First-principles data

compound  symmetry  system  method  remark  result  lab value
ordered Ga₀.₅Al₀.₅As  P3m1  Pb atom occupying an Al lattice site (site 3 of 3), substitution level 1/12  PBE  doubtful: the moment doesn't fit the electron count, so bands are partly filled on this k-mesh  net spin magnetization integrated over the cell 0.528 Bohr magnetons; max. atomic spin moment ms 0.077 Bohr magnetons  -
ordered Ba₀.₅Sr₀.₅  -  (010)-cut slab, approx. thickness: 13 Å, orientation: {110} (parent cubic basis)  PBEsol  -  lattice parameter along the a axis 4.792 Å; b 6.744 Å; average nearest-neighbor distance 4.080 Å; geometric thickness (center to center of the outermost atoms) 10.12 Å  -
ordered In₀.₈Al₀.₂P₀.₆As₀.₄  Cm  -  PBEsol  -  directionally averaged hole effective mass (harmonic mean) 0.118 m_e  -
SnGeSiN₄  Cm  neutral Ge antisite on the Sn site, 28 atoms per supercell  vdW-DF  -  calculated largest gap near EF 1.110 eV; calculated energy gap between occupied and unoccupied states 1.110 eV  -
SrSnP  -  (001) film, about 9 Å thick (on the ordered crystal's own axes)  WC  -  near-Fermi-level density of states (DOS, window half-width ≈ 0.2 eV) 0.484 states/eV per atom  -
IrRh₄Al₅  P4/m  neutral Ir antisite on the Rh site, relative to the pure elements, supercell of 30 atoms  PET-OMat-S (machine-learned potential)  -  formation energy 0.25 eV  -
LaPt₂GeSi (100) surface  P4/nmm  slab thickness = 8.7 Å  PBE  -  near-Fermi-level density of states (DOS, window half-width ≈ 0.2 eV) 0.370 states/eV per atom  -
GaAlO3  R3c  (11-20) surface, 9.8 Å film  LDA  -  VBM depth below vacuum 7.36 eV  -
rock-salt PbSe (110) surface  Fm-3m  slab thickness = 11.0 Å  RPBE  -  VBM depth below vacuum 4.29 eV  -
TiGeO₄  Cmmm  neutral O-site vacancy (next to 1 Ge and 2 Ti), 24 atoms per supercell  PBE  -  calculated largest gap near EF 1.116 eV; calculated energy gap between occupied and unoccupied states 1.116 eV  -
Au₃CuSn₄ (100) surface  C2/m  slab thickness = 16.5 Å  PBE  -  workfunction 4.51 eV  -
GeSiCSn (11-20) surface  R3m  slab thickness = 7.5 Å  PBE  doubtful: it includes the strain energy of another functional's geometry  surface energy γ 1.04 J/m²  -
NbSbO5  Cc  neutral O vacancy (next to 2 Sb), 28-atom cell  rSCAN  -  calculated largest gap near EF 1.821 eV; calculated energy gap between occupied and unoccupied states 1.821 eV  -
ordered W₀.₅Mo₀.₅Al₅  P312  Si atom occupying an Al lattice site (site 2 of 5), substitution level 1/30  SevenNet-l3i5 (machine-learned potential)  -  substitution energy 0.27 eV  -
TiMoAl₆ (010) surface  C2/m  slab thickness = 3.8 Å  r2SCAN+D3(BJ)-ATM  -  workfunction 4.30 eV  -
C2GeSi5  Cm  (010) surface, 3.5 Å film  PBE  doubtful  near-Fermi-level density of states (DOS, window half-width ≈ 0.2 eV) 0.565 states/eV per atom  -
In5GaSe6  Cm  sheet, 1 layer  PET-MAD-S 1.6+D3(BJ) (machine-learned potential)  -  enthalpy of formation -0.60 eV atom⁻¹  -
face-centered cubic Pd (111) surface  -  slab thickness = 8.9 Å  RPBE  -  workfunction 5.06 eV  work function 5.67 eV ((111) face, from a review of measurements)
Ta₂Nb₂Mo₂C₃ (001) surface  C2/m  slab thickness = 7.0 Å  PBEsol  -  calculated energy gap 0.00 eV  -
W₂MoSi₆  Fmmm  neutral Si-site vacancy (next to 1 Mo, 5 Si and 4 W), 27 atoms per supercell  PBEsol  -  near-Fermi-level density of states (DOS, window half-width ≈ 0.4 eV) 0.349 states/eV per atom  -
ordered Si₁.₅Ge₀.₅C  Imm2  B atom occupying a C lattice site, dopant: B, 10%  PBEsol  -  lattice parameter along the a axis 3.160 Å; b 10.20 Å; lattice parameter c 4.918 Å; mean dopant-site bond length (CN = 4) 1.979 Å; change in average atomic volume 1.515 %  -
HfSnMoS₆  -  free-standing 2D crystal  revPBE  -  CBM depth below vacuum 5.39 eV  -
Al₃BAs₄  P3m1  -  MACE-MPA-0 (machine-learned potential)  -  mean atomic volume 21.3 A^3/atom  -
InGaAlSb3  Imm2  (100) surface, 11.1 Å film  PBEsol  -  average nearest-neighbor distance 2.679 Å; height difference between the highest and lowest nuclei in the film 9.608 Å; shortest nearest-neighbor distance 2.615 Å  -
Si₂C (100) surface  Imm2  slab thickness = 9.7 Å  PBE  -  CBM depth below vacuum 4.83 eV  -
L12 LaPd₃  Pm-3m  neutral Pd self-interstitial, supercell size: 32 atoms, chemical potential limit: Pd-rich  PET-OMat-S (machine-learned potential)  -  formation energy 0.11 eV  -
AuGaS₂  R3m  free-standing 2D crystal, number of layers: 1  revPBE+D3(BJ)  -  near-Fermi-level density of states (DOS, window half-width ≈ 0.2 eV) 0.190 states/eV per atom  -
Au₂AgSn (001) surface  Cmcm  slab thickness = 4.9 Å  optB88-vdW  doubtful  near-Fermi-level density of states (DOS, window half-width ≈ 0.2 eV) 0.396 states/eV per atom  -
Cd₃Hg₃S₃TeSe₂ (10-10) surface  P31m  slab thickness = 12.8 Å  PBEsol  -  average nearest-neighbor distance 2.543 Å; height difference between the highest and lowest nuclei in the film 11.35 Å; shortest nearest-neighbor distance 2.448 Å  -
Co2Ag  I4/mmm  (110) surface, 9.4 Å film  PBEsol  -  surface energy γ 1.88 J/m²  -
4H-SiC  P6₃mc  Al atom occupying a Si lattice site (site 2 of 2), substitution level 1/16  LAK  -  calculated largest gap near EF 2.826 eV; calculated energy gap between occupied and unoccupied states 0.000 eV  undoped SiC (4H, P63mc): band gap 3.3 eV (indirect)
LiAg (10-10) surface  P6₃/mmc  slab thickness = 12.7 Å  PBEsol  -  workfunction 3.42 eV  -